First-principles data

ZrMnSi (zirconium manganese silicide) in Pnma by r2SCAN+rVV10 → V/N 16 Å^3/atom
Ti2CoAl8 intermetallic in P4/mmm by DFT (r2SCAN) → V/N 15 Å^3/atom
Mg2ZnAs2 (magnesium zinc arsenide) in P3m1 by DFT (r2SCAN) → V/N 20 Å^3/atom
Ga2GeTe in I-42d by DFT (PBEsol) → V/N 26 Å^3/atom
BaSrNiWO6 in F-43m by r2SCAN+U → V/N 13 Å^3/atom
Ho3ONSe2 in C2/m by r2SCAN+rVV10 → V/N 20 Å^3/atom
Au2V2O7 (gold vanadium oxide) in P-1 by r2SCAN+U → V/N 16 Å^3/atom
Hf2TcAl intermetallic in P4/mmm by DFT (r2SCAN) → V/N 18 Å^3/atom
Bi3In5O12 in Ia-3d by DFT (r2SCAN) → V/N 15 Å^3/atom
Pt2Te3 in R-3m by r2SCAN+rVV10 → V/N 24 Å^3/atom [experiment: volume 23.54 Å³/atom (diffraction)]
tetragonal perovskite barium titanate by DFT (r2SCAN) → V/N 13 Å^3/atom [experiment: volume 12.81 Å³/atom (298 K, diffraction)]
Li3Ni4Ge2 (lithium nickel germanide) in P-3m1 by DFT (r2SCAN) → V/N 11 Å^3/atom